Calculated properties

compound; space group; system; functional; result; expt.
δ3-molybdenum mononitride; -; -3% axial strain in the [0001] direction; r2SCAN meta-GGA; volume 10.0 Å³/atom; unstrained MoN (P63mc): volume = 10.01 Å³/atom (diffraction)
CoPd3Si8; Cmmm, no. 65; fixed CoNi3Si8 cell; DFT (PBE); density of states within about 0.4 eV of the Fermi level 0.155 states/eV per atom; -
Mn3Cu3O8; R-3m, no. 166; -; PBE+U; net magnetic moment 0.78 μB/atom; -
WMoS4; R3m; +3% biaxial strain in the (0001) plane; DFT-LDA; calculated band gap 0.28 eV; Mo0.5W0.5S2 (R3m): optical gap = 1.87 eV (nanostructure, 1 layer, 295 K, reflectance contrast)
rock-salt BaS; Fm-3m; -; r2SCAN meta-GGA; "lattice constant a 6.422 Å; density 4.249 g/cm³; mean distance to the nearest neighbour 3.211 Å"; a = 6.37 Å (rocksalt, 298 K), density = 4.25 g/cm³
Ti4FeIr2Ni; R-3m, no. 166; -; DFT (PBEsol); volume 13.8 Å³/atom; -
ordered MgTe0.25Se0.75; P-43m, no. 215; -; DFT (PBEsol); "hole mass (harmonic mean over directions) 0.463 m_e; shear modulus (Hill average) 14.12 GPa; Young's modulus (Hill average) 38.31 GPa; elastic constant C11 55.30 GPa; elastic constant C12 39.26 GPa"; -
AlTaO4; Pc; on the lattice of ScTaO4; HSE06 hybrid DFT; calculated band gap 4.54 eV; -
cubic strontium chloride; -; -; SevenNet-0 (machine-learned potential); volume 29.2 Å³/atom; volume = 28.30 Å³/atom (diffraction)
TiSiSb2O; Cm, no. 8; -; DFT (PBEsol); density of states within about 0.4 eV of the Fermi level 0.413 states/eV per atom; -
ordered Mg0.4Zn0.6O; R3m, no. 160; -2% biaxial strain parallel to (10-10); DFT (PBEsol); volume 11.6 Å³/atom; -
ordered Sn0.5Si0.5O2; P2_12_12, no. 18; -; rigid-ion Morse (force field); lowest optical phonon at the zone centre (negative if imaginary) -152.1 cm⁻¹; -